Task: estimate the PBE result for a (010)-oriented surface of high-temperature LaBO₃ (t_film = 10.3 Å).
Answer: ionisation energy 6.39 eV

Q: What does PBEsol give for a (112̄0)-oriented surface of rhombohedral NbSiC₂ (R3m) (t_film = 9.6 Å)?
A: The specific surface energy is 1.92 J m⁻².

Task: estimate the PET-MAD-S 1.6+D3(BJ) (machine-learned potential) result for a (112̄0)-oriented surface of trigonal Cd₃SSeTe (P3m1) (t_film = 4.4 Å).
Answer: specific surface energy 0.37 J m⁻²

When MgO (Fm-3m) is measured, the volume is 9.34 Å³/atom (diffraction).
Q: What does PBEsol give for periclase (MgO)?
A: The volume per atom is 9.3 Å³/atom.